DFT results

We ran MACE-MPA-0 (machine-learned potential) on ordered Sn0.25Ge0.75Te (Pmmm, no. 47) (at 1 GPa) and found that its V/N is 27.9 Å³ per atom.

We ran GGA-PBEsol on Ba2 O9 Sn3 Sr1 (Cmmm, no. 65) and found that its V/N is 13.8 Å³ per atom.

When PuPb (Cmmm) is calculated with HSE06, the V/N is 28.9 Å³ per atom.

We ran optPBE-vdW on AlSF (P-1) and found that its V/N is 17.6 Å³ per atom.

We ran rVV10 on BiCrCl6 (C2) and found that its V/N is 26.9 Å³ per atom.

We ran PET-OMat-S (machine-learned potential) on Ag4In4Se5S3 (P1) and found that its V/N is 27.5 Å³ per atom.

We ran PET-OMat-S+D3(BJ) (machine-learned potential) on C4H8N2O2Se (P-1, no. 2) (at 1.5 GPa) and found that its V/N is 8.8 Å³ per atom.

We ran MN15 on Pb3 S4 Sn1 (Pm-3m, no. 221) and found that its V/N is 26.1 Å³ per atom.

We ran GGA-PBEsol on C2 Ga1 Nb4 P1 (P-6m2, no. 187) (at 1.5 GPa) and found that its V/N is 13.7 Å³ per atom.

When Bi1 Ca2 Mg2 P2 Sb1 Sr2 (Cm, no. 8) is calculated with GGA-PBEsol, the V/N is 28.2 Å³ per atom.

We ran r²SCAN0+SOC on Cs1 P1 Zn1 (P-6m2, no. 187) (-1.6% uniaxial strain along [1-100]) and found that its V/N is 27.9 Å³ per atom.

When Co4 Cu1 Ni1 Pt4 (Cm, no. 8) (at 6 GPa) is calculated with EAM (force field), the V/N is 12.0 Å³ per atom.

We ran PET-OMat-S (machine-learned potential) on O8 Ti1 V2 W1 (Cm, no. 8) and found that its V/N is 12.8 Å³ per atom.

When chalcopyrite AgGaS2 (I-42d, no. 122) (+0.8% biaxial strain in the (100) plane) is calculated with HSE06, the V/N is 21.8 Å³ per atom. As measured, unstrained AgGaS2 (I-42d) has a volume of 21.15 Å³/atom (diffraction).

When Nb2 Ni1 Ta1 W4 (C2/m, no. 12) is calculated with r²SCAN, the V/N is 16.1 Å³ per atom.

When VWFe2Co8 (P-4m2) is calculated with r²SCAN (remark: doubtful), the V/N is 11.7 Å³ per atom.